We ran SevenNet-l3i5 (machine-learned potential) on orthorhombic W3V2Hf [Cmmm, No. 65] and found that its isotropic shear modulus μ (Hill approximation) is 46.61 GPa and its VRH-averaged elastic modulus E is 130.8 GPa.

When wurtzite GaAs is calculated with GFN1-xTB (tight binding), the isotropic shear modulus μ (Hill approximation) is 29.24 GPa, the VRH-averaged elastic modulus E is 74.43 GPa, the elastic tensor component C11 is 97.29 GPa, the elastic tensor component C12 is 36.99 GPa, the elastic tensor component C13 is 26.51 GPa and the elastic tensor component C33 is 117.2 GPa. When GaAs (F-43m) is measured, the shear modulus is 47 GPa (polycrystal, 298 K) and the Young's modulus is 119 GPa (single crystal).

When YIn2N3 [P-3m1] is calculated with PET-OMat-S (machine-learned potential), the isotropic shear modulus μ (Hill approximation) is 84.54 GPa, the VRH-averaged elastic modulus E is 215.7 GPa, the elastic tensor component C11 is 302.1 GPa, the elastic tensor component C12 is 102.8 GPa, the elastic tensor component C13 is 86.50 GPa and the elastic tensor component C33 is 287.2 GPa.

When trigonal NiCoRuSi6 [P3m1, No. 156] is calculated with PET-OMat-S (machine-learned potential), the isotropic shear modulus μ (Hill approximation) is 39.28 GPa, the VRH-averaged elastic modulus E is 108.5 GPa, the elastic tensor component C11 is 194.1 GPa, the elastic tensor component C12 is 117.8 GPa, the elastic tensor component C13 is 131.3 GPa and the elastic tensor component C33 is 220.7 GPa.

When orthorhombic Ga2VSc [Pmmm, No. 47] is calculated with MACE-MPA-0 (machine-learned potential), the isotropic shear modulus μ (Hill approximation) is 49.89 GPa, the VRH-averaged elastic modulus E is 126.6 GPa, the Hill-averaged Poisson ratio is 0.269, the isotropic aggregate VP is 5.131 km/s, the polycrystalline shear wave velocity is 2.884 km/s and the θD^el is 376.9 K.

We ran PET-MAD-S 1.6 (machine-learned potential) on orthorhombic InCuS2 [Pmn21, No. 31] and found that its isotropic shear modulus μ (Hill approximation) is 22.06 GPa, its VRH-averaged elastic modulus E is 59.36 GPa, its Hill-averaged Poisson ratio is 0.345, its isotropic aggregate VP is 4.444 km/s, its polycrystalline shear wave velocity is 2.160 km/s and its θD^el is 260.7 K. As measured, InCuS2 (I-42d) has a Debye temperature of 273 K (calorimetric, low-temperature heat capacity).

We ran PET-OMat-S (machine-learned potential) on ZrVSe4 [P4/mmm] and found that its isotropic shear modulus μ (Hill approximation) is 8.97 GPa and its VRH-averaged elastic modulus E is 25.97 GPa.

When orthorhombic Re2ScSiC [Cmcm, No. 63] is calculated with PET-OMat-S (machine-learned potential), the isotropic shear modulus μ (Hill approximation) is 58.30 GPa, the VRH-averaged elastic modulus E is 160.0 GPa, the Hill-averaged Poisson ratio is 0.372, the isotropic aggregate VP is 5.326 km/s, the polycrystalline shear wave velocity is 2.406 km/s and the θD^el is 326.9 K.

We ran PET-OMAD-S (machine-learned potential) on orthorhombic TiSiTaC3 [C2221, No. 20] and found that its isotropic shear modulus μ (Hill approximation) is 68.00 GPa, its VRH-averaged elastic modulus E is 182.6 GPa, its highest Gamma-point phonon wavenumber of the calculated cell is 774.6 cm^-1, its energy relative to the ordered Imm2 structure is -0.617 meV/atom, its Hill-averaged Poisson ratio is 0.343 and its isotropic aggregate VP is 6.594 km/s.

When cubic TiMgO3 [Pm-3m, No. 221] is calculated with DFT (PBEsol), the isotropic shear modulus μ (Hill approximation) is 91.31 GPa, the VRH-averaged elastic modulus E is 236.8 GPa, the elastic tensor component C11 is 365.3 GPa, the elastic tensor component C12 is 108.9 GPa and the elastic tensor component C44 is 72.56 GPa.

When monoclinic ordered W0.25Mo0.75 [P2/m, No. 10] is calculated with SevenNet-l3i5 (machine-learned potential), the isotropic shear modulus μ (Hill approximation) is 53.67 GPa and the VRH-averaged elastic modulus E is 151.3 GPa.

When orthorhombic CoSrSO [Cmcm, No. 63] is calculated with MACE-MPA-0 (machine-learned potential) (remark: not the ground state), the isotropic shear modulus μ (Hill approximation) is 30.11 GPa and the VRH-averaged elastic modulus E is 78.40 GPa.

When rhombohedral Sc4YN5 [R-3m, No. 166] is calculated with PET-OMAD-S (machine-learned potential), the isotropic shear modulus μ (Hill approximation) is 155.4 GPa, the VRH-averaged elastic modulus E is 368.1 GPa, the elastic tensor component C11 is 400.4 GPa, the elastic tensor component C12 is 93.81 GPa, the elastic tensor component C13 is 88.38 GPa and the elastic tensor component C33 is 407.7 GPa.

When rhombohedral Au4BaP2 [R-3m, No. 166] is calculated with MACE-MPA-0 (machine-learned potential), the isotropic shear modulus μ (Hill approximation) is 11.09 GPa, the VRH-averaged elastic modulus E is 31.61 GPa, the elastic tensor component C11 is 89.47 GPa, the elastic tensor component C12 is 67.80 GPa, the elastic tensor component C13 is 55.06 GPa and the elastic tensor component C33 is 97.69 GPa.

When rutile NiF2 [P42/mnm, No. 136] is calculated with CHGNet 0.3.0 (machine-learned potential), the isotropic shear modulus μ (Hill approximation) is 21.35 GPa, the VRH-averaged elastic modulus E is 58.10 GPa, the Hill-averaged Poisson ratio is 0.360, the isotropic aggregate VP is 4.591 km/s, the polycrystalline shear wave velocity is 2.146 km/s and the θD^el is 318.3 K. Experiment gives NiF2 (P42/mnm) a shear modulus of 45.9 GPa, a Poisson's ratio of 0.331 (rutile, 300 K, Hill average from single-crystal elastic constants, ultrasonic pulse), a longitudinal speed of sound of 6.147 km/s (rutile, 300 K, isotropic Hill average from single-crystal elastic constants, ultrasonic pulse), a transverse speed of sound of 3.088 km/s (rutile, 300 K, isotropic Hill average from single-crystal elastic constants, ultrasonic pulse) and a Debye temperature of 459 K (single crystal, from elastic constants).

We ran DFT (PBEsol) on Ge4TeSe3 [R3m] and found that its isotropic shear modulus μ (Hill approximation) is 32.09 GPa, its VRH-averaged elastic modulus E is 78.63 GPa, its elastic tensor component C11 is 109.6 GPa, its elastic tensor component C12 is 25.65 GPa, its elastic tensor component C13 is 30.13 GPa and its elastic tensor component C33 is 56.51 GPa.

We ran GFN1-xTB (tight binding) on Ag and found that its isotropic shear modulus μ (Hill approximation) is 21.12 GPa, its VRH-averaged elastic modulus E is 59.66 GPa, its elastic tensor component C11 is 131.0 GPa, its elastic tensor component C12 is 104.4 GPa, its elastic tensor component C44 is 28.79 GPa and its Hill-averaged Poisson ratio is 0.412. In the lab, it shows a shear modulus of 30.3 GPa (293 K, isotropic aggregate), a Young's modulus of 76 GPa (fcc, annealed), a C11 of 119.9 GPa (single crystal, 293 K, isothermal), a C12 of 93.7 GPa (single crystal, 300 K, adiabatic), a C44 of 46 GPa (fcc, single crystal) and a Poisson's ratio of 0.38 (bulk).

We ran MACE-MPA-0 (machine-learned potential) on ZnHgSeTe [P3m1] and found that its isotropic shear modulus μ (Hill approximation) is 16.80 GPa, its VRH-averaged elastic modulus E is 44.39 GPa, its elastic tensor component C11 is 63.51 GPa, its elastic tensor component C12 is 32.94 GPa, its elastic tensor component C13 is 24.87 GPa and its elastic tensor component C33 is 79.86 GPa.

When B2 AlIr [Pm-3m, No. 221] is calculated with SevenNet-0 (machine-learned potential), the isotropic shear modulus μ (Hill approximation) is 30.02 GPa, the VRH-averaged elastic modulus E is 86.41 GPa, the elastic tensor component C11 is 258.1 GPa, the elastic tensor component C12 is 226.1 GPa, the elastic tensor component C44 is 45.74 GPa and the Hill-averaged Poisson ratio is 0.439.

We ran rigid-ion Morse (force field) on orthorhombic SnTiCa2O6 [Pmm2, No. 25] (remark: doubtful: the cell is unstable against strain in DFT) and found that its isotropic shear modulus μ (Hill approximation) is 99.32 GPa, its VRH-averaged elastic modulus E is 248.6 GPa, its Hill-averaged Poisson ratio is 0.251, its isotropic aggregate VP is 8.003 km/s, its polycrystalline shear wave velocity is 4.612 km/s and its θD^el is 662.5 K.

When BaPbZr2O6 [P4/mmm] is calculated with SevenNet-l3i5 (machine-learned potential), the isotropic shear modulus μ (Hill approximation) is 76.61 GPa, the VRH-averaged elastic modulus E is 196.2 GPa, the elastic tensor component C11 is 283.7 GPa, the elastic tensor component C12 is 83.44 GPa, the elastic tensor component C13 is 79.76 GPa and the elastic tensor component C33 is 289.6 GPa.

When trigonal ordered HgSe0.25Te0.75 [P3m1, No. 156] is calculated with DFT (PBEsol), the isotropic shear modulus μ (Hill approximation) is 13.34 GPa, the VRH-averaged elastic modulus E is 36.29 GPa, the elastic tensor component C11 is 61.79 GPa, the elastic tensor component C12 is 37.52 GPa, the elastic tensor component C13 is 29.14 GPa and the elastic tensor component C33 is 73.90 GPa.

When Hf3Zr5N8 [P3m1] is calculated with MACE-MPA-0 (machine-learned potential), the isotropic shear modulus μ (Hill approximation) is 145.7 GPa, the VRH-averaged elastic modulus E is 364.7 GPa, the elastic tensor component C11 is 454.1 GPa, the elastic tensor component C12 is 135.0 GPa, the elastic tensor component C13 is 131.6 GPa and the elastic tensor component C33 is 499.7 GPa.

We ran PET-MAD-S 1.6 (machine-learned potential) on rhombohedral Ag3SCl [R3, No. 146] and found that its isotropic shear modulus μ (Hill approximation) is 7.95 GPa, its VRH-averaged elastic modulus E is 22.40 GPa, its elastic tensor component C11 is 53.88 GPa, its elastic tensor component C12 is 38.17 GPa, its elastic tensor component C13 is 33.94 GPa and its elastic tensor component C33 is 51.01 GPa.

We ran PBE+D3(BJ) on InP and found that its isotropic shear modulus μ (Hill approximation) is 31.78 GPa, its VRH-averaged elastic modulus E is 82.03 GPa, its elastic tensor component C11 is 92.48 GPa, its elastic tensor component C12 is 51.74 GPa and its elastic tensor component C44 is 42.82 GPa. Measurements on it find a shear modulus of 34.3 GPa (isotropic average of measured elastic constants), a Young's modulus of 89 GPa, a C11 of 101.1 GPa (298 K), a C12 of 57.3 GPa (zinc-blende, single crystal, 298 K, average of three measurements, ultrasound velocity) and a C44 of 46 GPa (single crystal, 298 K).

We ran DFT (LDA) on rhombohedral AlCuSSe [R3m, No. 160] and found that its isotropic shear modulus μ (Hill approximation) is 31.06 GPa, its VRH-averaged elastic modulus E is 82.29 GPa, its elastic tensor component C11 is 145.4 GPa, its elastic tensor component C12 is 69.98 GPa and its elastic tensor component C13 is 38.92 GPa.

When Te-I is calculated with DFT (LDA) (remark: doubtful), the isotropic shear modulus μ (Hill approximation) is 25.72 GPa, the VRH-averaged elastic modulus E is 63.92 GPa, the elastic tensor component C11 is 61.21 GPa, the elastic tensor component C12 is 15.53 GPa, the elastic tensor component C13 is 37.91 GPa and the elastic tensor component C33 is 95.17 GPa. Experimentally, it has a shear modulus of 16 GPa (trigonal), a Young's modulus of 43 GPa (trigonal), a C11 of 32.6 GPa (at room temperature, on a single crystal), a C12 of 8.45 GPa (single crystal), a C13 of 25 GPa (single crystal, 295 K, sound velocity) and a C33 of 70 GPa (trigonal, single crystal).

When rhombohedral MgSc2O4 [R3m, No. 160] is calculated with rigid-ion Morse (force field), the isotropic shear modulus μ (Hill approximation) is 52.11 GPa, the VRH-averaged elastic modulus E is 141.2 GPa, the elastic tensor component C11 is 264.7 GPa, the elastic tensor component C12 is 197.7 GPa, the elastic tensor component C13 is 86.15 GPa and the elastic tensor component C33 is 226.1 GPa.

We ran MACE-MPA-0 (machine-learned potential) on NbSnO4 [P2/c] and found that its isotropic shear modulus μ (Hill approximation) is 39.36 GPa, its VRH-averaged elastic modulus E is 106.8 GPa, its Hill-averaged Poisson ratio is 0.357, its isotropic aggregate VP is 5.539 km/s, its polycrystalline shear wave velocity is 2.614 km/s and its θD^el is 370.2 K.

We ran PET-OMAD-S (machine-learned potential) on PbSi7C8 [R3m] and found that its isotropic shear modulus μ (Hill approximation) is 141.5 GPa, its VRH-averaged elastic modulus E is 341.4 GPa, its elastic tensor component C11 is 408.1 GPa, its elastic tensor component C12 is 106.4 GPa, its elastic tensor component C13 is 62.79 GPa and its elastic tensor component C33 is 464.6 GPa.

When WC-type TaC [P-6m2, No. 187] is calculated with PET-OMat-S (machine-learned potential), the isotropic shear modulus μ (Hill approximation) is 126.5 GPa, the VRH-averaged elastic modulus E is 328.9 GPa and the relative energy (rocksalt phase = 0) is 405.6 meV/atom. Experiment gives TaC (B1, Fm-3m) a shear modulus of 220 GPa (300 K). Experiment gives TaC (Fm-3m) a Young's modulus of 538 GPa (polycrystal, 298 K, C/Ta 0.994, adjusted to zero porosity).

When tetragonal CuNaSe [P4/nmm, No. 129] is calculated with DFT (PBEsol), the isotropic shear modulus μ (Hill approximation) is 22.56 GPa, the VRH-averaged elastic modulus E is 58.13 GPa, the elastic tensor component C11 is 94.74 GPa, the elastic tensor component C12 is 16.72 GPa, the elastic tensor component C13 is 30.49 GPa and the elastic tensor component C33 is 68.07 GPa.